compound; space group; measured; method; atomic volume [Å³ per atom]
orthorhombic intermetallic PdPt2Ni; Pmmm; -; EAM (force field); 13.8
trigonal niobium vanadium nitride NbVN2; P3m1; -; GGA-PBEsol; 11.6
CrB4; Pnnm; CrB4 (Immm): volume 7.45 Å³/atom (diffraction); r²SCAN; 7.3
cubic Ca6N2SbAs; Fm-3m; -; GGA-PBEsol; 21.6
trigonal intermetallic Ca2Ni5Zn5; P-3m1; -; RPBE; 15.7
monoclinic Na5LiCl4Br2; C2; -; DFT-LDA; 21.1
GeCrTe3; R-3; volume 27.36 Å³/atom (270 K, diffraction); PET-OMat-S+D3(BJ) (machine-learned potential); 26.4
Ir2Co; Immm; -; GGA-PBEsol; 12.8
CdI2-type SnSe2; -; volume 25.74 Å³/atom (diffraction); MACE-MPA-0+D3(BJ) (machine-learned potential); 25.8
orthorhombic CdAsP; I2_12_12_1; -; WC; 23.1
orthorhombic TiSnGe4Si2O16; Pmm2; -; r²SCAN; 9.4
tetragonal Mg3ZnSe2S2; P4/mmm; -; SevenNet-l3i5 (machine-learned potential); 19.1
rhombohedral PbGeCSi; R3m; -; PET-OMat-S (machine-learned potential); 20.5
monoclinic intermetallic AlCu; C2/m; -; GGA-PBE; 13.7
orthorhombic hafnium tantalum niobium nitride Hf2TaNbN4; Pmm2; -; GGA-PBEsol; 10.9
monoclinic platinum iridium silicide Pt3IrSi4; Cm; -; r²SCAN; 14.8
α-La2S3; -; volume 25.78 Å³/atom (diffraction); PET-OMAD-S (machine-learned potential); 24.7
AgAu2; Immm; -; PET-OMAD-S (machine-learned potential); 16.8
monoclinic K6CSe; C2/m; -; MACE-MPA-0 (machine-learned potential); 46.7
trigonal TaNb2Si9C12; P31m; -; SevenNet-l3i5 (machine-learned potential); 11.3
tetragonal zinc selenide ZnSe; P4/nmm; ZnSe (F-43m): volume 22.76 Å³/atom (diffraction); r2SCAN+D4; 22.6
cubic intermetallic CoFe; Pm-3m; volume 11.66 Å³/atom (diffraction); DFT-LDA; 10.5
Mg3Zn2O5; I4/mmm; -; MACE-MPA-0 (machine-learned potential); 9.9
trigonal cadmium zinc selenide CdZn2Se3; P3m1; -; Stillinger-Weber (force field); 24.3
orthorhombic Hf4Zr2Ni3Pt3Ge6; Pmm2; -; r²SCAN; 18.0
InGaS2; R3m; -; DFT-LDA; 22.8
tetragonal intermetallic PtPb4; P4/nbm; volume 26.55 Å³/atom (diffraction); GGA-PBEsol; 26.5
Si3Ge2Sn; P3m1; -; PET-OMat-S (machine-learned potential); 23.8
α-quartz SiO2; P3221; volume 12.58 Å³/atom (diffraction); GGA-PBEsol; 12.9
BaTiO3; Amm2; volume 12.85 Å³/atom (diffraction); revPBE; 13.9
karrooite (MgTi2O5); Cmcm; volume 11.37 Å³/atom (diffraction); rigid-ion Morse (force field); 11.7
cubic tungsten sulfide WS3; Pm-3m; -; r²SCAN; 25.3